Cu<sub>7</sub>Au in Fm-3m was studied in PET-OMat-S (machine-learned potential), where its bulk modulus B<sub>0</sub> equals 142 GPa.
ZnHg<sub>3</sub>CdSTe<sub>4</sub> in Cm was studied in MACE-MPA-0 (machine-learned potential), where its bulk modulus B<sub>0</sub> equals 37 GPa.
Measurements on unstrained SiC (F-43m) find a volume of 10.35 Å³/atom (diffraction). Within EDIP (force field), 3C-SiC in F-43m (-0.5% biaxial strain in the (111) plane) is found to have a mean atomic volume of 10.3 Å³ per atom.
Within HSE06, Cu2ZrBi2 in P-3m1 (remark: without LO-TO splitting) is found to have a highest optical phonon frequency at Γ of 201 cm⁻¹.
Within DD-r²SCANH, Al<sub>6</sub>PAs<sub>5</sub> in C222 (-1.5% equibiaxial strain in (001)) is found to have a calculated lowest direct band-gap energy E<sub>dir</sub> of 2.311 eV.
Au<sub>3</sub>RhTa<sub>4</sub> in I4/mmm was studied in PBEsol, where its ΔH<sub>f</sub> equals -0.19 eV per atom.
Within PBEsol, SnIrNiTi in I-4m2 is found to have a bulk modulus B<sub>0</sub> of 199 GPa.
Experiment gives Cs2ZrBr6 (Fm-3m) a formation enthalpy of -1665 kJ/mol, or -1.917 eV/atom (298 K). vacancy-ordered double perovskite cesium hexabromozirconate in Fm-3m was studied in HSE06, where its ΔH<sub>f</sub> equals -1.90 eV per atom.
Within rMGGAC, CdLaAsO in P4/nmm is found to have a calculated lowest direct band-gap energy E<sub>dir</sub> of 2.062 eV.
ordered Mg<sub>0.25</sub>Zn<sub>0.75</sub>O in I4/mmm was studied in r2SCAN, where its lattice parameter a equals 4.254 Å, its c equals 8.537 Å, its crystallographic density D<sub>x</sub> equals 6.113 g/cm³ and its average distance from each atom to its closest neighbor equals 2.117 Å.
Within HSE06, Al<sub>3</sub>Cu<sub>2</sub> in P-3m1 is found to have a DOS within ~0.2 eV of E<sub>F</sub> of 0.201 states/eV per atom.
Measurements on unstrained AlN (P63mc) find a thermal conductivity of 285 W/(m K) (300 K). AlN in Fm-3m (-1% biaxial strain in the (110) plane) was studied in r2SCAN, where its lowest zone-centre optic mode frequency (negative when imaginary) equals 485.2 cm⁻¹, its isotropic average of the lattice thermal conductivity tensor at room temperature equals 95.35 W m-1 K-1 and its average lattice thermal conductivity of the isotopically pure crystal at room temperature equals 95.44 W m-1 K-1.
ScAlO<sub>3</sub> (scandium orthoaluminate) in R-3c was studied in LDA (remark: without LO-TO splitting), where its highest optical phonon frequency at Γ equals 777 cm⁻¹.
Within PET-OMAD-S (machine-learned potential), ZnRhHf<sub>2</sub> in P4/mmm is found to have a lowest zone-centre optic mode frequency (negative when imaginary) of 82.48 cm⁻¹.
Within PET-OMat-S (machine-learned potential), In<sub>2</sub>FeSi in P6<sub>3</sub>/mmc (remark: doubtful: it relaxed to a cell whose proportions differ from the given one's by over 8%) is found to have a mean atomic volume of 17.7 Å³ per atom.
Within r2SCAN, ordered Al<sub>0.5</sub>Ga<sub>0.5</sub>N in P-4m2 (periodic 4/4 multilayer) is found to have an isotropic average of the lattice thermal conductivity tensor at room temperature of 104.0 W m-1 K-1, a κ<sub>L</sub> perpendicular to c at room temperature of 126.6 W m-1 K-1, a lattice thermal conductivity in the c direction at room temperature of 58.84 W m-1 K-1 and an average lattice thermal conductivity of the isotopically pure crystal at room temperature of 114.1 W m-1 K-1.
In the lab, CdTe (wurtzite, P63mc) shows a band gap of 1.53 eV (nanostructure, micro-photoluminescence). hexagonal cadmium(II) telluride (+1% strain applied along the [0001] axis) was studied in HSE06, where its calculated energy gap equals 1.50 eV.
Within PBEsol, Ba2AuCuP2 in P-6m2 is found to have a mean atomic volume of 23.7 Å³ per atom.
Within r2SCAN, Nb3Al2 in P4/mbm is found to have a ΔH<sub>f</sub> of -0.34 eV per atom.
Au<sub>2</sub>Ca<sub>2</sub>PSb in P3m1 (under 1 GPa) was studied in PBEsol, where its calculated energy gap equals 0.00 eV.
Within r2SCAN, Sc3SeP2 in Immm is found to have a lowest zone-centre optic mode frequency (negative when imaginary) of 131.3 cm⁻¹.
CuAgPS<sub>4</sub> in I-4 (-4.5% (001) biaxial strain, out-of-plane dimension fixed) was studied in PBEsol (remark: without LO-TO splitting), where its highest optical phonon frequency at Γ equals 544 cm⁻¹.
In the lab, unstrained SrHfO3 (orthorhombic perovskite, Pnma) shows a static permittivity of 26.2 (300 K, parallel-plate capacitance). SrHfO3 in Cmcm (-1.5% biaxial strain in the (010) plane) was studied in r2SCAN, where its ε<sub>s</sub> equals 29.7.
Within r2SCAN, CrCuSe4 in P2/m is found to have a magnetic moment of 0.00 μB per atom.
Within revTPSS, ordered NiGa<sub>0.5</sub>Al<sub>0.5</sub> in P4/mmm is found to have a ΔH<sub>f</sub> of -0.57 eV per atom.
Within HSE06, NbMoSeTe3 in P3m1 (+1.5% biaxial strain in the (0001) plane) is found to have a magnetic moment of 0.15 μB per atom.
RhLaP in I4<sub>1</sub>md (-0.8% strain applied along the [110] axis) was studied in PBEsol, where its lowest zone-centre optic mode frequency (negative when imaginary) equals 85.30 cm⁻¹.
Within PBEsol, BiLi<sub>2</sub>KS<sub>4</sub> in I-42m is found to have a calculated energy gap of 0.88 eV.
Within r2SCAN, Pb<sub>5</sub>SnFe<sub>6</sub> in Imm2 is found to have an average bond length from Pb to its 6 closest atoms of 2.794 Å.
Within SOGGA11, AlGa<sub>2</sub>B<sub>2</sub>P<sub>5</sub> in Cm is found to have a mean atomic volume of 16.4 Å³ per atom.
Within PBEsol, MgGeN2 in R-3m is found to have a lowest zone-centre optic mode frequency (negative when imaginary) of 213.8 cm⁻¹, an average ε<sub>∞</sub> of 6.227, an isotropic average of the lattice thermal conductivity tensor at room temperature of 18.48 W m-1 K-1, a κ<sub>L</sub> perpendicular to c at room temperature of 20.26 W m-1 K-1, a lattice thermal conductivity in the c direction at room temperature of 14.91 W m-1 K-1 and an average lattice thermal conductivity of the isotopically pure crystal at room temperature of 19.46 W m-1 K-1.
Al4Se5S in P1 was studied in PET-OMAD-S+D3(BJ) (machine-learned potential), where its ΔH<sub>f</sub> equals -0.81 eV per atom.